DFT results

hexagonal AlBNP [P-6m2], +3% uniaxial strain along [11-20]; PBE+D3(BJ); mean atomic volume: 14 Å^3/atom
rhombohedral gallium cadmium indium oxide (GaCdInO4) [R3m]; PBEsol; electron band mass: 0.15 m₀
BiSbTe3, 2D sheet, -3% biaxial strain in its plane; HSE06@PBE (remark: doubtful); electron affinity (EA): 3.5 eV
trigonal Ru6Ir intermetallic [P-3m1], at 1.5 GPa; PBE; average DOS within approximately ±0.4 eV of the Fermi level: 0.823 states/eV per atom
cubic tungsten iron boride (WFe22B6) [F-43m]; PBE; formation energy: -0.2 eV per atom
rhombohedral manganese cobalt oxide (Mn3Co2O5) [R-3m]; rigid-ion Morse (force field) (remark: without LO-TO splitting); highest-frequency Γ mode without LO–TO splitting: 636 1/cm
trigonal La2MgIn9 intermetallic [P-3m1], -1.5% biaxial strain in the (0001) plane; PBE; calculated E_gap: 0.0 eV
cubic lithium lead bromide (LiPbBr3) [Pm-3m]; SevenNet-l3i5 (machine-learned potential); incompressibility: 17 GPa
wurtzite SiGe [P63mc]; PBE+D2 (remark: doubtful: it includes the strain energy of another functional's geometry); ΔE relative to Cm: 16.32 meV atom⁻¹
orthorhombic tin zirconium oxide (SnZr3O8) [Amm2]; PBEsol; directionally averaged hole effective mass (harmonic mean): 1.570 m₀
Nb; MEAM (force field); incompressibility: 173 GPa [experimental value: bulk modulus = 170.3 GPa (bcc, polycrystal, 298 K)]
rhombohedral lithium niobium silver oxide (LiNb2AgO6) [R32], +2% uniaxial strain along [0001], other dimensions held; HSE06@PBE; calculated E_gap: 3.3 eV
cubic lithium oxide (Li2O) [Pn-3m]; HSE06; calculated E_gap: 4.2 eV [experimental value: Li2O (Fm-3m): band gap = 8.0 eV]
monoclinic niobium chloride (NbCl4) [C2/m], at 0.5 GPa; HSE06@PBE; calculated E_gap: 1.9 eV
Sc2SeTe2, sheet; PBE; calculated E_gap: 0.6 eV
orthorhombic magnesium cobalt oxide (MgCoO2) [Pmmm]; PBE; formation energy: -1.7 eV per atom
CdCuS2 [R3m], on the lattice of CdMnS2; PW91; average DOS within approximately ±0.2 eV of the Fermi level: 0.727 states/eV per atom; average Fermi velocity: 3.055 10⁵ m/s
ScInN2 [R-3m]; AM05; frequency of the lowest Γ-point optical mode (negative values denote imaginary frequencies): 136.5 1/cm
orthorhombic manganese cobalt gold phosphide (Mn2CoAuP2) [Pmn21]; PW91; magnetization M: 1.2 μ_B/atom
orthorhombic Li5CdAg6Sn4 intermetallic [Fmm2], -2% uniaxial strain along [001]; CHGNet 0.3.0 (machine-learned potential); mean atomic volume: 19 Å^3/atom
FeCoNi [P3m1]; PET-OMat-S (machine-learned potential); mean atomic volume: 11 Å^3/atom
hexagonal tantalum aluminum nitride (TaAlN2) [P-6]; PBE (remark: doubtful); average DOS within approximately ±0.4 eV of the Fermi level: 0.278 states/eV per atom
hexagonal SnSiO4 [P63mc]; HSE06@PBE; calculated E_gap: 4.9 eV
monoclinic lithium silver manganese oxide (LiAgMn2O4) [P2/m], spins ferromagnetic; PBE; cell parameter a: 5.561 Å; b lattice parameter: 2.858 Å; c: 6.140 Å; theoretical density: 5.365 g/cm3; ⟨dNN⟩: 2.006 Å; angle β between the conventional lattice vectors a and c: 113.7 degrees